First-principles data

BiGa2Te4 [#126]
functional: r²SCAN+rVV10
B0: 22 GPa

AgScSe2 [#19]
functional: derived from AMSET without the carriers' screening of phonons (r²SCAN's bands fitted to HSE06's, with spin-orbit coupling), and from the phonons' Boltzmann equation (r²SCAN)
p-type zT_max at 600 K with κ_lat extrapolated from 300 K: 0.354

BaSiP2 [C2/c]
functional: r²SCAN+rVV10
crystallographic density Dx: 3.85 g/cm3
energy relative to the most stable decomposition products: -17 meV per atom
E_coh: 4.43 eV/atom

TaVC [#156]
functional: r2SCAN meta-GGA
crystallographic density Dx: 10.89 g/cm3
energy relative to the most stable decomposition products: 52 meV per atom
density of states at the Fermi level: 0.30 per eV per atom

Er4Ni3Ir [#25]
functional: r2SCAN meta-GGA
B0: 95 GPa

CaRu2C2 [#70]
functional: r2SCAN meta-GGA
percentage of the positive CTE contribution offset by negative-Grüneisen modes at room temperature (r2SCAN): 0.00 %
αV/3 at room temperature (r2SCAN, full QHA): 5.8 ppm/°C

Y10Ge3Bi3 [P-62m], (10-12) surface
functional: r2SCAN meta-GGA
work function Φ: 3.32 eV

KCuHfS3 [#63]
functional: r2SCAN meta-GGA
magnetization M: 0.00 μB/atom

Ba3InO [#221]
functional: r2SCAN meta-GGA
average volume per atom: 33.2 Å^3/atom

BaTa2O6 [#162]
functional: r²SCANh
heat of formation: -3.28 eV/atom

Sr2La2O5 [C2/c]
functional: r2SCAN meta-GGA
crystallographic density Dx: 5.62 g/cm3
E_coh: 6.16 eV/atom

CaLaCrTiO6 [Pc]
functional: HSE06, on the structure from r²SCAN+U
optical dielectric constant: 4.95

CdZn3Se4 [#215]
functional: HSE06 hybrid DFT
theoretical minimum direct band gap: 2.04 eV
crystallographic density Dx: 5.28 g/cm3
energy relative to the most stable decomposition products: 13 meV per atom
expt.: CdZn3Se4 (alloy, F-43m): band gap 2.46 eV (film, 15 K, photoluminescence)

chalcopyrite AgGaSe2 [#122]
functional: AMSET without the carriers' screening of phonons (r²SCAN's bands fitted to HSE06's, with spin-orbit coupling)
POP share of the total hole scattering rate at 600 K (pure crystal): 90 %
p-type power factor anisotropy at 600 K (AMSET, best-axis peak over worst-axis value at the same doping): 1.1
(S²σ)_max for hole doping along the highest-PF axis (AMSET, T = 600 K): 9.9 μW/(cm K²)
electrical conductivity σ computed with AMSET for 10¹⁹ cm⁻³ hole doping at 600 K: 22 S/cm
hole mobility at p = 10¹⁹ cm⁻³ and 600 K (AMSET): 14 cm² V⁻¹ s⁻¹

AgIn2AsS2 [#119]
functional: HSE06 hybrid DFT
magnetization M: 0.00 μB/atom

InSb3Se6 [#11]
functional: strained cells' stresses (r²SCAN+rVV10)
longitudinal elastic constant cl (input to AMSET): 50 GPa